{"formula": "monoclinic In5Ga2P5As2", "sg": "Cm, No. 8", "xc": "r²SCAN", "calculated largest spacing between adjacent energy levels near the Fermi level [eV]": 0.528, "calculated highest occupied to lowest unoccupied eigenvalue gap [eV]": 0.528}
{"formula": "rhombohedral K2HgGeI6", "sg": "R3, No. 146", "case": "Cl substituting for I (next to 1 Ge), 1 in 24", "xc": "DD-r2SCANH", "remark": "doubtful: the step to a band edge, which was taken from another method's bands, may not hold here", "calculated largest spacing between adjacent energy levels near the Fermi level [eV]": 3.989, "calculated highest occupied to lowest unoccupied eigenvalue gap [eV]": 3.989}
{"formula": "beta-HgS", "sg": "F-43m, No. 216", "case": "Zn substituting for Hg, 1 in 16", "xc": "HISS", "calculated largest spacing between adjacent energy levels near the Fermi level [eV]": 0.960, "calculated highest occupied to lowest unoccupied eigenvalue gap [eV]": 0.960, "observed": "HgS (F-43m): optical gap 0.54 eV (film, absorption edge from transmission and reflection)"}
{"formula": "orthorhombic Cd2SSe", "sg": "Pmm2, No. 25", "case": "neutral Se vacancy defect (site 1 of 3), 32-atom cell", "xc": "evGW0@r2SCAN", "calculated largest spacing between adjacent energy levels near the Fermi level [eV]": 2.137, "calculated highest occupied to lowest unoccupied eigenvalue gap [eV]": 2.137}
{"formula": "SrZnC2N4", "sg": "P21/m", "xc": "DD-r2SCANH", "calculated largest spacing between adjacent energy levels near the Fermi level [eV]": 5.626, "calculated highest occupied to lowest unoccupied eigenvalue gap [eV]": 5.626}
{"formula": "hexagonal WO3", "sg": "P6_3cm, No. 185", "case": "Se substituting for O (next to 1 W), 1 in 18", "xc": "HSE12", "calculated largest spacing between adjacent energy levels near the Fermi level [eV]": 1.786, "calculated highest occupied to lowest unoccupied eigenvalue gap [eV]": 1.786, "observed": "undoped WO3 (phase not stated): band gap 2.8 eV (orthorhombic)"}
{"formula": "tetragonal MgTa2O6", "sg": "P4_2/mnm, No. 136", "case": "Au substituting for Ta, 1 in 8", "xc": "r²SCAN", "calculated largest spacing between adjacent energy levels near the Fermi level [eV]": 1.445, "calculated highest occupied to lowest unoccupied eigenvalue gap [eV]": 1.203, "observed": "MgTa2O6 (P42/mnm): optical gap 4.28 eV (at an unstated temperature, from the absorption edge in transmission, on a single crystal)"}
{"formula": "wurtzite AlN", "sg": "P6_3mc, No. 186", "xc": "BEEF-vdW", "calculated largest spacing between adjacent energy levels near the Fermi level [eV]": 4.456, "calculated highest occupied to lowest unoccupied eigenvalue gap [eV]": 4.456, "observed": "band gap 6.02 eV"}
{"formula": "rhombohedral CdS", "sg": "R3m, No. 160", "case": "neutral S vacancy defect (site 5 of 5), 40-atom cell", "xc": "HSE", "calculated largest spacing between adjacent energy levels near the Fermi level [eV]": 1.750, "calculated highest occupied to lowest unoccupied eigenvalue gap [eV]": 1.750, "observed": "undoped CdS (hexagonal): band gap 2.5 eV (direct, bulk)"}
{"formula": "cubic KTaO3", "xc": "HSEsol", "calculated largest spacing between adjacent energy levels near the Fermi level [eV]": 3.499, "calculated highest occupied to lowest unoccupied eigenvalue gap [eV]": 3.499, "observed": "band gap 3.5 eV (powder, diffuse reflectance)"}
{"formula": "As2OS2", "sg": "P1", "case": "neutral O vacancy (site 2 of 2), 30-atom cell", "xc": "r2SCAN+D3(BJ)", "calculated largest spacing between adjacent energy levels near the Fermi level [eV]": 1.285, "calculated highest occupied to lowest unoccupied eigenvalue gap [eV]": 1.285}
{"formula": "chalcopyrite CuInTe2", "case": "Zr substituting for In, 1 in 10", "xc": "DD-PBE0", "remark": "doubtful", "calculated largest spacing between adjacent energy levels near the Fermi level [eV]": 0.588, "observed": "undoped CuInTe2 (I-42d): band gap 0.95 eV"}
{"formula": "MgZn3STe3", "sg": "Amm2", "xc": "HISS", "calculated largest spacing between adjacent energy levels near the Fermi level [eV]": 1.750, "calculated highest occupied to lowest unoccupied eigenvalue gap [eV]": 1.750}
{"formula": "ReSeTe", "case": "2D slab", "xc": "HSE", "calculated largest spacing between adjacent energy levels near the Fermi level [eV]": 1.712, "calculated highest occupied to lowest unoccupied eigenvalue gap [eV]": 1.712}
{"formula": "zircon-type HfSiO4", "case": "Ru substituting for Hf, 1 in 8", "xc": "DD-r2SCANH", "remark": "doubtful", "calculated largest spacing between adjacent energy levels near the Fermi level [eV]": 4.282, "observed": "undoped HfSiO4 (amorphous): band gap 6.0 eV"}
{"formula": "rhombohedral Sr3Bi2Se6", "sg": "R-3m, No. 166", "case": "neutral Se vacancy defect (next to 3 Bi and 3 Sr), 33-atom cell", "xc": "HSE06+D3(BJ)", "calculated largest spacing between adjacent energy levels near the Fermi level [eV]": 0.958, "calculated highest occupied to lowest unoccupied eigenvalue gap [eV]": 0.958}